First-principles data

| Compound | Space group | System | Method | Remark | Result | experiment |
|---|---|---|---|---|---|---|
| RbLiTa₂O₆ | R32 | - | PBEsol | - | m_e* 0.46 m_0 | - |
| La₁₁Ni₄In₉ | Cmmm | - | PBE | - | lattice parameter a 15.13 Å; lattice parameter b 22.65 Å; c 3.833 Å | a = 15.017 Å (polycrystal, powder X-ray diffraction, on the paper's own axes) |
| GeBiSbTe4 | I-4m2 | - | PET-MAD-S 1.6 (machine-learned potential) | without LO-TO splitting | highest optical phonon frequency at Γ 119 cm-1 | - |
| ScGa2AlO6 | Cm | - | MACE-MPA-0 (machine-learned potential) | - | isotropic shear modulus μ (Hill approximation) 72.49 GPa; modulus of elasticity (Hill average) 187.8 GPa; isotropic Poisson ratio (VRH) 0.295; longitudinal wave velocity of the polycrystalline aggregate 7.370 km s⁻¹; transverse sound velocity v_t of the polycrystalline aggregate 3.974 km s⁻¹; Debye temperature Θ_D from the average sound velocity 591.7 K | - |
| Fe₂Pt₃Ni₃ | P-4m2 | (001) in-plane biaxial strain of -3% | PBE | - | net magnetization 1.17 Bohr magnetons per atom | - |
| Ga₅Al₃N₈ | Cm | ordered Cm structure with 58% unlike-atom pairs | HSE06@PBE | - | calculated band gap 4.06 eV | - |
| molybdenum diphosphide | C2/m | applied [010]–[001] shear of +1.12% | PBE | - | electronic DOS in a window of about ±0.2 eV centered on the Fermi energy 0.247 states/eV per atom; E_strain 0.499 meV per atom; τ 0.961 GPa | - |
| RuPt₂NiSi₄ | Pm | - | r²SCAN | - | mean bond length between the Ru site and its 10 nearest neighbours 2.594 Å | - |
| In₃GaN₄ | Pm | applied [010]–[100] shear of +1.2% | GFN1-xTB (tight binding) | without LO-TO splitting | highest optical phonon frequency at Γ 446 cm-1 | - |
| Ba2CuSe3 | P-6 | - | PBEsol | - | electronic DOS in a window of about ±0.2 eV centered on the Fermi energy 0.800 states/eV per atom; spin polarization near E_F -17.27 %; largest single-site spin moment (m_max) 0.239 Bohr magnetons | - |
| MoSb₂ | Pnnm | (001) in-plane biaxial strain of -0.8% | PBEsol | - | distance from antimony to the furthest atom in its first coordination sphere 3.190 Å; out-of-plane strain ε_⊥ for the (001) orientation 0.715 % | - |
| MnFeCo₂Ni₄ | Pmm2 | - | PBEsol | - | lattice parameter a 3.477 Å; lattice parameter b 3.491 Å; c 6.991 Å; mass per unit volume 9.068 g/cm^3; mean nearest-neighbour distance 2.451 Å | - |